{"formula": "Ba2CN2BrI", "sg": "Cm", "xc": "optB86b-vdW", "volume per atom [Å3/atom]": 28.0}
{"formula": "Pt3Mo", "sg": "Pm-3m", "xc": "PET-OMat-S (machine-learned potential)", "volume per atom [Å3/atom]": 15.6}
{"formula": "V2O5", "sg": "P-1", "case": "under uniaxial strain of -1% in the [100] direction", "xc": "PET-OMat-S+D3(BJ) (machine-learned potential)", "volume per atom [Å3/atom]": 13.1, "observed": "unstrained V2O5 (Pmmn): volume 12.91 Å³/atom (diffraction)"}
{"formula": "CdSb2", "sg": "I4122", "case": "-1.5% biaxial strain in the (110) plane", "xc": "MACE-MPA-0 (machine-learned potential)", "volume per atom [Å3/atom]": 33.0}
{"formula": "Ga2TeSe", "sg": "P-6m2", "xc": "rVV10", "volume per atom [Å3/atom]": 28.5}
{"formula": "Al2Hf3B4", "sg": "R32", "xc": "HISS", "volume per atom [Å3/atom]": 12.3}
{"formula": "CaLaSi4", "sg": "I-4m2", "xc": "SOGGA", "volume per atom [Å3/atom]": 20.4}
{"formula": "Hf2Te", "sg": "I4/mmm", "xc": "HSE", "volume per atom [Å3/atom]": 21.8}
{"formula": "Cu3Si", "sg": "P6_3/mmc", "xc": "HSE", "volume per atom [Å3/atom]": 12.0}
{"formula": "FePtPdCu", "sg": "F222", "xc": "PET-OMat-S (machine-learned potential)", "volume per atom [Å3/atom]": 13.9}
{"formula": "Mg3Te2S", "sg": "Cm", "xc": "HSE06+D3(BJ)", "volume per atom [Å3/atom]": 27.6}
{"formula": "CsS", "sg": "P-6m2", "xc": "GGA-PBEsol", "volume per atom [Å3/atom]": 37.4, "observed": "CsS (Immm): volume 43.97 Å³/atom (diffraction)"}
{"formula": "ordered Hg0.5Cd0.25Zn0.25O", "sg": "I-42m", "xc": "GGA-PBEsol", "volume per atom [Å3/atom]": 15.5}
{"formula": "ordered NbSi0.75Ge0.25S", "sg": "I-42m", "xc": "r²SCAN+D3(BJ)", "volume per atom [Å3/atom]": 15.5}
{"formula": "SnCu3Rh6Si2", "sg": "Immm", "xc": "PET-OMat-S (machine-learned potential)", "volume per atom [Å3/atom]": 13.5}
{"formula": "Ag4PdSr", "sg": "P-6m2", "xc": "PET-OMat-S (machine-learned potential)", "volume per atom [Å3/atom]": 21.5}
{"formula": "AuY", "sg": "Cmcm", "xc": "HSE12", "volume per atom [Å3/atom]": 24.0, "observed": "AuY (Pm-3m): volume 22.54 Å³/atom (diffraction)"}
{"formula": "AlGa2N3", "sg": "P3m1", "case": "under uniaxial strain of +3% in the [0001] direction", "xc": "PET-MAD-S 1.6+D3(BJ) (machine-learned potential)", "volume per atom [Å3/atom]": 11.2}
{"formula": "rock-salt TaC", "sg": "Fm-3m", "case": "-1.6% biaxial strain in the (110) plane", "xc": "N12", "volume per atom [Å3/atom]": 10.5, "observed": "unstrained TaC (Fm-3m): volume 11.04 Å³/atom (diffraction)"}
{"formula": "AlNaSeS", "sg": "C2", "xc": "PET-OMat-S (machine-learned potential)", "volume per atom [Å3/atom]": 24.8}
{"formula": "IrLaPoO6", "sg": "P312", "xc": "PET-MAD-S 1.6 (machine-learned potential)", "volume per atom [Å3/atom]": 14.8}
{"formula": "HfRb2F6", "sg": "P-3m1", "xc": "r²SCAN", "volume per atom [Å3/atom]": 17.1, "observed": "volume 17.43 Å³/atom (diffraction)"}
{"formula": "hexagonal LiO", "case": "(11-20) plane strained biaxially by +1%", "xc": "GGA-PBEsol", "volume per atom [Å3/atom]": 8.1, "observed": "unstrained LiO (P63/mmc): volume 8.47 Å³/atom (diffraction)"}
{"formula": "ZnHg3Te4", "sg": "P-43m", "xc": "TPSS", "volume per atom [Å3/atom]": 34.6}